Computed values

DFT-PBEsol run on Zr2IrRu3 (R-3m), +1.5% biaxial strain in the (0001) plane, other dimensions held finished: energy relative to the unstrained cell = 11.16 meV/atom, mean in-plane stress, positive in tension = 7.859 GPa
HISS run on Fe6Cu3PdNi2 (P4/mmm, No. 123) finished: density of states within about 0.4 eV of the Fermi level = 0.355 states/eV per atom, spin polarisation near the Fermi level = -43.75 %, largest spin moment on one atom = 3.288 μB
MACE-MPA-0 (machine-learned potential) run on Mg3ZnV2O8 (R-3m, No. 166) finished: volume = 10.9 Å³/atom
optB88-vdW run on LaPd2Al2 (P4/nmm) finished: volume = 19.9 Å³/atom
DFT-PBEsol run on ordered MgTe0.2Se0.8 (Immm, No. 71), +2% biaxial strain in the (100) plane, other dimensions held (remark: doubtful) finished: electron effective mass = 0.28 m_e
DFT-PBEsol run on Cu7Fe (Fm-3m, No. 225) (remark: not the ground state) finished: formation energy = 0.12 eV/atom
EAM (force field) run on Ti3Mo (Cmcm, No. 63) finished: volume = 17.2 Å³/atom
DFT-r2SCAN run on NaBiSn2O6 (P4/mmm, No. 123) (remark: doubtful) finished: electron effective mass = 0.42 m_e
SevenNet-l3i5 (machine-learned potential) run on HfTiCoIn (P4mm, No. 99), -1% uniaxial strain along [110] finished: volume = 17.6 Å³/atom
MACE-MPA-0 (machine-learned potential) run on delafossite AgAlO2 (R-3m) finished: volume = 11.5 Å³/atom [experiment: AgAlO2 (P63/mmc): volume 11.09 Å³/atom (diffraction)]
DFT-HSE06 run on hexagonal SrNiO3 (P63/mmc), +0.8% biaxial strain in the (11-20) plane finished: volume = 12.0 Å³/atom
DFT-r2SCAN run on Mo2O3 (R-3c, No. 167), +1% uniaxial strain along [11-20] finished: volume = 10.5 Å³/atom
PET-OMat-S (machine-learned potential) run on CoIrAl (F-43m) finished: longitudinal speed of sound in a polycrystal = 4.438 km/s, transverse speed of sound in a polycrystal = 1.729 km/s, elastic Debye temperature = 231.6 K
DFT-r2SCAN run on 2H-ZnS finished: theoretical smallest direct gap = 2.789 eV [experiment: band gap 3.91 eV (2H, 2 K, gap at Gamma)]
GW (G₀W₀@PBEsol) run on CsCl-type RuSi (Pm-3m, No. 221) (remark: doubtful: the k-mesh, or the interpolation on it, may be too coarse) finished: density of states within about 0.2 eV of the Fermi level = 0.083 states/eV per atom
MS-B86bl run on tetragonal pentaerythritol (C5H12O4), at 6 GPa finished: theoretical smallest direct gap = 6.180 eV
DFT-r2SCAN run on FePd8 (I4/mmm), no spin finished: lattice constant a = 8.236 Å, lattice constant c = 3.845 Å, density = 11.55 g/cm³, mean distance to the nearest neighbour = 2.689 Å
DFT-r2SCAN run on WCo7 (Fm-3m), +1% biaxial strain in the (001) plane finished: magnetic moment = 1.12 μB/atom
DFT-r2SCAN run on Sc3Se2S2 (C2/m, No. 12), -1% uniaxial strain along [010] finished: density of states within about 0.2 eV of the Fermi level = 0.438 states/eV per atom, energy relative to the unstrained cell = 0.806 meV/atom, uniaxial stress, positive in tension = -1.085 GPa
DFT-r2SCAN run on Sc2PSe (Pmmn, No. 59), +1.5% biaxial strain in the (001) plane, other dimensions held finished: density of states within about 0.2 eV of the Fermi level = 0.355 states/eV per atom, energy relative to the unstrained cell = 6.304 meV/atom, mean in-plane stress, positive in tension = 3.262 GPa
MACE-MPA-0 (machine-learned potential) run on Y2Ni2Al (Immm, No. 71) finished: volume = 19.1 Å³/atom
DFT-PBEsol run on Fe5PdNi6 (Cmmm, No. 65), -1.5% uniaxial strain along [100] finished: magnetic moment = 1.45 μB/atom
r²SCAN-L run on Ba2Ag4CuGe3 (P-4m2) finished: reflectance at 589 nm = 55.13 %, refractive index at 589 nm = 1.964, extinction coefficient at 589 nm = 2.953, refractive index at 193 nm = 1.125, extinction coefficient at 193 nm = 1.697
PET-MAD-S 1.6 (machine-learned potential) run on Sr4PbS5 (I4/m) finished: lowest optical phonon at the zone centre (negative if imaginary) = 33.27 cm⁻¹